Calculated properties

Task: estimate the MACE-MPA-0+D3(BJ) (machine-learned potential) result for a two-dimensional crystal of barium tetrafluorostannate (BaSnF₄) in #129 (1L nanosheet).
Answer: cleaving energy 0.31 J/m^2

Q: What does PBEsol give for a neutral sulfur monovacancy in tin disulfide (SnS₂) in #227 (24-atom simulation cell, S-rich chemical potentials)?
A: The formation energy E_f is 1.62 eV.

Task: estimate the GLLB-SC result for ordered W₀.₅Mo₀.₅Se₀.₅Te₁.₅ in #12.
Answer: calculated band-gap energy 1.16 eV

Q: What does PBE+D3 give for the (0 1 0) anti-PbCl2-type rubidium sulfide surface (7.6 Å thin film)?
A: The electron affinity χ is 0.56 eV.

Q: What does r2SCAN+D4 give for a two-dimensional crystal of bismuth telluroiodide (BiTeI) in #186 (N = 2 layers)?
A: The orientationally averaged effective hole mass (harmonic average) is 0.903 mₑ.

Q: What does PBE+D3 give for a two-dimensional crystal of Bi1 Cl4 Li1 in #12 (1L nanosheet)?
A: The calculated band-gap energy is 2.88 eV.

Q: What does WC give for the (111) surface of L12 Cu3Au in Pm-3m (4.3 Å film) (remark: doubtful: the k-mesh, or the interpolation on it, may be too coarse)?
A: The work function Φ is 5.19 eV.

Q: What does PBEsol give for the (0001) alpha-gallium(III) oxide surface in #167 (4.5 Å thin film)?
A: The surface energy per unit area is 1.19 J/m^2.

Q: What does LDA give for α-cobalt?
A: The total magnetic moment per atom is 1.65 μB/atom.
As measured, it has a saturation moment per atom of 1.716 μB.

Q: What does PBE give for CsGeBr3 in I4/mcm?
A: The average volume per atom is 35.3 A^3/atom.

Task: estimate the MACE-MPA-0 (machine-learned potential) result for the (1 0 0) In3 P2 Sb1 surface in #119 (6.5 Å thin film).
Answer: surface energy per unit area 0.47 J/m^2

Task: estimate the PBE+D3(BJ) result for Pt1 S4 Ti1 in #164.
Answer: a 3.477 Å and length of lattice vector c 10.42 Å

Q: What does SCAN give for the (11-20) ordered Cd₀.₅Mg₀.₅S surface in #156 (8.2 Å thin film) (remark: doubtful: it includes the strain energy of another functional's geometry)?
A: The surface energy per unit area is 0.54 J/m^2.

Q: What does rev-vdW-DF2 give for a two-dimensional crystal of tungsten disulfide (WS₂) in #194 (N = 4 layers)?
A: The ionization potential is 5.24 eV.
Measurements on WS2 (R3m) find an ionisation energy of 5.74 eV (film, 1 layer).

Task: estimate the vdW-DF-C09 result for the (1 1 0) Cu1 Ni1 Zn2 surface in #47 (4.2 Å thin film) (remark: doubtful: it includes the strain energy of another functional's geometry).
Answer: surface energy per unit area 2.05 J/m^2

Q: What does PBE+D3(BJ) give for a two-dimensional crystal of Re1 S4 W1 in #6 (N = 2 layers)?
A: The density of states within about 0.2 eV of the Fermi energy is 0.456 states/eV per atom.